Simulation summary

In3Ga2P3As2 in #44, (0 1 0) facet, d_slab = 8.2 Å by PET-MAD-S 1.6 (machine-learned potential) -> specific surface energy 0.7 J m-2
In4GaBi5 in #119, (1 0 0) facet, d_slab = 4.8 Å by PBE -> specific surface energy 0.2 J m-2
IrBi2 in #14, (0 1 0) facet, d_slab = 3.4 Å by PBEsol -> E_vac − EF 4.4 eV
HgTiN2 in #156, (11-20) facet, d_slab = 3.4 Å by PBE -> valence band maximum below the vacuum level 4.4 eV
PbZnTe2 in P63mc, sheet, 3 layers by PBE+D3(BJ) -> energy of cleavage 0.3 J m-2
boron nitride (BN) in #187 by WC -> CBM effective mass 0.84 m0
RuB2 in Pmmn, (100) surface, 5.7 Å film by PW91 (remark: doubtful: it includes the strain energy of another functional's geometry) -> specific surface energy 2.5 J m-2
yttrium niobate (YNbO4) in #13, point defect V_O (q = 0) (4-fold site), 24-atom host supercell, chemical potentials taken from the elemental phases by SevenNet-l3i5 (machine-learned potential) -> formation energy 5.7 eV
ScBSe3 in #119, point defect Ge_B, ε_biaxial = -1.5%, strain plane (001) in the ordered-cell basis, doping level 1/5 by rVV10 (remark: doubtful: it includes the strain energy of another functional's geometry) -> ΔE_sub -1.0 eV
La3FeO6 in #146 by RPBE -> largest local magnetic moment (spin contribution) 3.977 μ_B
alpha-NaS in P-62m, (10-10) surface, 4.4 Å film by PBEsol -> specific surface energy 0.4 J m-2
3R-gallium selenide by PET-OMat-S+D3(BJ) (machine-learned potential) -> mean atomic volume 24 Å3/atom [experimental value: GaSe (P63/mmc): volume 24.24 Å³/atom (diffraction)]
FePt2Ni2 in #166, (10-11) facet, d_slab = 4.6 Å by PBEsol -> mean nearest-neighbor separation 2.381 Å, extent of the slab's atomic coordinates along the surface normal 3.399 Å, shortest nearest-neighbor distance 2.348 Å
WMoO4 in #65, (1 0 0) facet, d_slab = 7.0 Å by PW91 -> E_vac − EF 5.6 eV
MgZn4SSe4 in R3m, Bi substituting for Zn (site 2 of 4), 1 in 12 by PBE (remark: doubtful: it includes the strain energy of another functional's geometry) -> ΔE_sub 2.2 eV
CsCl-type TaMo, (1 1 0) facet, d_slab = 9.0 Å by PBEsol -> D(E) averaged from about 0.2 eV below to about 0.2 eV above EF 0.818 states/eV per atom
zinc-blende InSb in F-43m, (110) surface, 14.1 Å film by PBE -> E_vac − E_CBM 4.1 eV [experimental value: electron affinity 4.59 eV (single crystal, (110) face, photoelectric threshold minus gap)]
rhombohedral indium monoselenide, 2D sheet, 3L by rev-vdW-DF2 -> valence band maximum below the vacuum level 5.7 eV
rutile hafnium oxide by PBEsol -> lattice parameter a 4.840 Å, lattice parameter c 3.216 Å
Ba2PdO3, (100)-oriented slab, ca. 10 Å thick, outermost barium exchanged for calcium by r2SCAN -> D(E) averaged from about 0.2 eV below to about 0.2 eV above EF 0.244 states/eV per atom
MoWSi4 in #65, (1 0 0) facet, d_slab = 9.0 Å by PBEsol -> mean nearest-neighbor separation 2.529 Å, extent of the slab's atomic coordinates along the surface normal 6.824 Å, shortest nearest-neighbor distance 2.501 Å
chalcopyrite beryllium silicon nitride, (1 1 0) facet, d_slab = 7.2 Å by PBE -> specific surface energy 2.4 J m-2
Li4Ag2PbBi in #160, (11-20) facet, d_slab = 11.8 Å by r²SCAN+SOC (remark: doubtful) -> D(E) averaged from about 0.2 eV below to about 0.2 eV above EF 0.241 states/eV per atom
GeSi3C3Sn in #160, point defect H_i (q = 0), 32-atom host supercell, chemical potentials taken from the elemental phases by PBEsol -> formation energy 0.4 eV